First-principles data

According to r2SCAN with independent particles and HSE06's gap, at long wavelengths, monoclinic Cu2 Mg1 S1 Se3 Si1 [Cm, monoclinic] has an independent-particle birefringence Δn in the long-wavelength limit of 0.100 and an index of refraction n(λ → ∞) at the independent-particle level of 2.54.
At the HSE06 level, cubic calcium vanadium oxide (CaVO₂) [Fd3̄m, cubic] (temperature: 300) shows a Γ_4ph/Γ_total of heat-carrying modes (300 K, BTE, HSE06) of 3.6 % and a phonon mean-free-path at a normalised accumulated thermal conductivity of 0.5 at 300 K (Peierls–Boltzmann equation, HSE06) of 196.5 nm.
According to r2SCAN+D4, Sc4SbTe3 [I4/mmm] has a shear modulus μ of 37 GPa and a Young's modulus of elasticity of 94 GPa.
According to HSE06, CaGa2Ge2O8 [P-1] has a theoretical energy gap of 5.13 eV.
According to time-dependent r2SCAN, cubic Ga1 Mo4 Se4 Te4 [F4̄3m, cubic] has a TDDFT principal electron energy-loss peak position of 19.6 eV.
According to r²SCAN, the (11-20) surface of CdAlSbTe [R3m] has an ionization potential of 5.30 eV.
At the r²SCAN level, rhombohedral Ta₇Cr₆ intermetallic [R3̄m, rhombohedral] shows a volume of 15.2 A^3/atom.
At the at 0 K, r2SCAN+rVV10 level, cubic Cd4 Se3 Te1 [P4̄3m, cubic] shows a maximum clamped Pockels coefficient r^S of 4.80 pm/V, a maximum clamped electro-optic figure of merit n³r of 86.3 pm/V and a largest clamped electro-optic figure of merit n³r/ε with ε along the field of 8.47 pm/V.
At the r2SCAN+rVV10 level, monoclinic silver cadmium gallium telluride (AgCdGaTe₃) [Cm, monoclinic] shows an incompressibility of 46 GPa.
According to Boltzmann equation in r2SCAN+rVV10, Cd2Sn2Bi3P [C2] has an off-diagonal fraction κ_OD/κ_L at 300 K (BTE, r2SCAN) of 6.58 % and a mean fractional phonon linewidth ⟨Γ/ω⟩ at T = 300 K from vdW-corrected r²SCAN of 3.2 %.
At the r²SCAN level, triclinic Cs1 Ge1 S2 Se3 Ta1 [P1̄, triclinic] (treated as non-magnetic) shows a ρ of 4.83 g/cm3 and a cohesive energy of the solid of 4.19 eV atom⁻¹.
At the HSE06+D3 level, wurtzite InAs shows a theoretical energy gap of 0.65 eV. When InAs (wurtzite, P63mc) is measured, the band gap is 0.44 eV (nanostructure, 300 K, polarized photocurrent spectroscopy).